DFT results

1. hexagonal ditantalum nitride in No. 162: PBEsol volume 13.1 Å³ per atom
2. MnCoSn$_{2}$O$_{6}$ in No. 146: PBE (remark: not the ground state) volume 11.9 Å³ per atom
3. TeSe$_{3}$ in No. 65: PBEsol volume 23.9 Å³ per atom
4. niobium(V) oxide in No. 12: MACE-MPA-0 (machine-learned potential) volume 19.2 Å³ per atom [experiment: Nb2O5 (C2/c): volume 11.91 Å³/atom (diffraction)]
5. delafossite PdCoO$_{2}$: PET-OMat-S (machine-learned potential) volume 10.5 Å³ per atom
6. GeSiCSn in No. 160: MACE-MPA-0 (machine-learned potential) volume 18.8 Å³ per atom
7. CaPd$_{2}$As$_{2}$ in No. 139: PBEsol volume 18.6 Å³ per atom
8. HfZrTi2O8 in Amm2: PBEsol volume 10.3 Å³ per atom
9. InAl4GaN6 in Cm: PBEsol volume 11.4 Å³ per atom
10. CsTlIBr$_{2}$ in No. 123: MACE-MPA-0 (machine-learned potential) volume 44.2 Å³ per atom
11. ScInSiGeO$_{7}$ in No. 1: MACE-MPA-0 (machine-learned potential) volume 12.7 Å³ per atom
12. ZnAuGe$_{2}$ in No. 31: PBE volume 19.0 Å³ per atom